Calculated properties

[r2SCAN] triclinic Ga6Se (P-1): volume = 22 Å³ per atom
[r2SCAN] orthorhombic BaGe (barium monogermanide) (Cmcm), ISPIN = 1: volume = 33 Å³ per atom [experiment: BaGe (Cmcm): volume = 32.45 Å³/atom (diffraction)]
[r2SCAN] Sr2LaSi (I4/mmm): volume = 39 Å³ per atom
[r²SCAN+U+rVV10] monoclinic FeZrF7 (C2/c): volume = 13 Å³ per atom
[r2SCAN] tetragonal Sc2WCoOs4B2 (P4/mbm): volume = 13 Å³ per atom
[r²SCAN+rVV10] monoclinic WCu3As4 (Cm): volume = 17 Å³ per atom
[r2SCAN] orthorhombic ScTiPt2 (Cmcm): volume = 17 Å³ per atom
[r2SCAN] tetragonal IrBeAl (I4mm): volume = 12 Å³ per atom
[PBEsol] orthorhombic NaSrNbVO6 (Fdd2): volume = 12 Å³ per atom
[r2SCAN] monoclinic GeN (P21/m): volume = 14 Å³ per atom
[r²SCAN+rVV10] monoclinic Tc(NH3)2O(OH)2 (C2): volume = 8 Å³ per atom
[r2SCAN] orthorhombic WNiRu (Pnma): volume = 13 Å³ per atom